Calculations on tetragonal RhRuZr6 [I4/mmm] with PET-MAD-S 1.6 (machine-learned potential) yield an E_form of -0.37 eV atom⁻¹.
Calculations on rhombohedral SnIn2Pd4Ca [R-3m] with PBEsol yield an E_form of -0.60 eV atom⁻¹.
Calculations on MgInCl5 [Immm] with r2SCAN yield an E_form of -1.51 eV atom⁻¹.
Calculations on tetragonal Cu5Co3 [P4/mmm] with LDA yield an E_form of 0.15 eV atom⁻¹.
Calculations on cubic PtCoIrTi [F-43m] with MACE-MPA-0 (machine-learned potential) yield an E_form of -0.31 eV atom⁻¹.
Calculations on hexagonal InCu2AgCo2 [P-6m2] with PBEsol yield an E_form of 0.31 eV atom⁻¹.
Calculations on orthorhombic AlTi5ZrSb2 [Amm2] with HSE06 yield an E_form of -0.47 eV atom⁻¹.
With PET-OMat-S (machine-learned potential), we obtain for Zr8In4Cd3Ga [I4/mmm] an E_form of -0.26 eV atom⁻¹.
Calculations on tetragonal Nb2AuCuAg4Te8 [I-4m2] with PBEsol yield an E_form of -0.21 eV atom⁻¹.
With optB88-vdW, we obtain for hexagonal SnAg3 [P63/mmc] an E_form of 0.01 eV atom⁻¹. In the lab, SnAg3 (Pmmn) shows a formation enthalpy of -18.8 kJ/mol (extrapolated from measurements at 327 to 427 K, at 298 K, by electromotive force measurements).
Calculations on cubic Fe5Hf [F-43m] with HSE06 (remark: doubtful: it includes the strain energy of another functional's geometry) yield an E_form of -0.01 eV atom⁻¹.
Calculations on monoclinic Nb4Hf3N7 [C2/m] with HSE06 yield an E_form of -1.43 eV atom⁻¹.
With PET-OMAD-S (machine-learned potential), we obtain for hexagonal NaKRb4As2 [P-6m2] an E_form of -0.30 eV atom⁻¹.
Calculations on TiSnNbS6 [P-31c] with r²SCAN+rVV10 yield an E_form of -1.07 eV atom⁻¹.
With HSE06, we obtain for Mg2NiCu3 [R-3m] (remark: doubtful: it includes the strain energy of another functional's geometry) an E_form of -0.13 eV atom⁻¹.
Calculations on Sc2HfNiCu2Al3 [Cm] with PBEsol yield an E_form of -0.53 eV atom⁻¹.
Calculations on orthorhombic Cr3WNb4N4 [Amm2] with r2SCAN yield an E_form of -0.82 eV atom⁻¹.
Calculations on trigonal GaZnCuO3 [P3m1] with optB88-vdW (remark: doubtful: it includes the strain energy of another functional's geometry) yield an E_form of -1.35 eV atom⁻¹.
Calculations on rhombohedral Sn3Si4Ge7 [R3m] (14% unlike-species pairs, R3m ordering) with LAK yield an E_form of 0.11 eV atom⁻¹.
With r2SCAN, we obtain for CO2 [Fm-3m] (remark: doubtful: it includes the strain energy of another functional's geometry) an E_form of 2.49 eV atom⁻¹.
Calculations on tetragonal MnMgGe [P4/nmm] with WC (remark: doubtful: it includes the strain energy of another functional's geometry) yield an E_form of -0.21 eV atom⁻¹.
With mBEEF, we obtain for monoclinic InAl7As7Bi [Cm] (remark: doubtful: it includes the strain energy of another functional's geometry) an E_form of -0.53 eV atom⁻¹.
Calculations on Co2PtNi9 [P4/mmm] with PBEsol yield an E_form of -0.01 eV atom⁻¹.
Calculations on tetragonal BiCuTe2 [I-42d] with r2SCAN yield an E_form of -0.06 eV atom⁻¹. When BiCuTe2 (phase not stated) is measured, the formation enthalpy is -61.3 kJ/mol, or -0.159 eV/atom (298 K, EMF).
With HSE06, we obtain for Pd2AuTe6 [P-31c] (remark: doubtful: it includes the strain energy of another functional's geometry) an E_form of -0.26 eV atom⁻¹.
Calculations on orthorhombic AlGa2As3 [Cmc21] (56% unlike-species pairs, Cmc21 ordering) with MACE-MPA-0 (machine-learned potential) yield an E_form of -0.40 eV atom⁻¹.
With r2SCAN, we obtain for cubic NiCoRu6 [Pm-3] an E_form of 0.39 eV atom⁻¹.
With LDA, we obtain for hexagonal Ag3Sr [P63/mmc] an E_form of -0.16 eV atom⁻¹.
With r2SCAN, we obtain for BaSiO3 [R-3m] an E_form of -2.99 eV atom⁻¹. When BaSiO3 (orthorhombic, P212121) is measured, the formation enthalpy is -1608 kJ/mol, or -3.333 eV/atom.
Calculations on Pb3ZnTe4 [R-3m] with r2SCAN yield an E_form of -0.41 eV atom⁻¹.
Calculations on orthorhombic CuAg3Se2 [Ibam] with PBEsol (remark: doubtful: it relaxed to a cell whose proportions differ from the given one's by over 8%) yield an E_form of -0.02 eV atom⁻¹.
With PBEsol, we obtain for InScN2 [P3m1] an E_form of -0.90 eV atom⁻¹.